## ordered Ge0.25Si0.75C (No. 156)
GW (G0W0 from PBE) results
calculated band gap Eg: 2.73 eV

## FeMnGe4 (No. 97)
GGA-PBE results
total magnetic moment per atom: 0.42 Bohr magnetons per atom

## GaMg2AgSe4 (No. 31), biaxial ε∥ = +3.6%, (010) plane
LDA results
volume: 25.8 Å3/atom

## NaBa3N (P63/mmc), -1% biaxial strain in the (10-10) plane
LDA results
calculated band gap Eg: 0.00 eV
observed: unstrained NaBa3N (P63/mmc): band gap 0 eV (metallic, no gap)

## cadmium oxide (CdO) (No. 129)
PBE+D3(BJ) results
lowest Γ-point phonon frequency excluding acoustic modes (imaginary reported as negative): -217.1 cm⁻¹

## α-quartz germanium dioxide (No. 154), biaxial ε∥ = +3%, (0001) plane
GGA-PBEsol results
me*: 0.42 m₀

## ordered Hf0.5Zr0.5S2 (No. 119)
SevenNet-0+D3(BJ) (machine-learned potential) results
G_VRH: 31.39 GPa
E_VRH: 78.87 GPa
second-order elastic constant C11: 201.5 GPa
second-order elastic constant C12: 30.87 GPa
second-order elastic constant C13: 18.82 GPa
second-order elastic constant C33: 49.63 GPa

## GeZrO3 (No. 87), 0.5 GPa
HSE06@PBE results
calculated band gap Eg: 2.95 eV

## Mg2GeSiN4 (Pc), +2% uniaxial strain along [100], other dimensions held
rSCAN results
direction-averaged hole mass mh (harmonic mean): 1.605 m₀

## black arsenic
vdW-DF-cx results
volume: 23.4 Å3/atom
observed: volume 22.13 Å³/atom (diffraction)

## MgCuZn2O4 (P3m1)
GGA-PBEsol results
density: 5.015 g/cm3
mean nearest-neighbour (NN) spacing: 1.957 Å
unit-cell edge length a: 3.241 Å
lattice parameter c: 10.29 Å
mean bond length between the Cu site and its 4 nearest neighbours: 1.960 Å

## marcasite-type FeSe2 (Pnnm), -1.2% uniaxial strain along [010]
HSE results
remark: doubtful
calculated band gap Eg: 1.59 eV
observed: unstrained FeSe2 (Pnnm): band gap 0.9 eV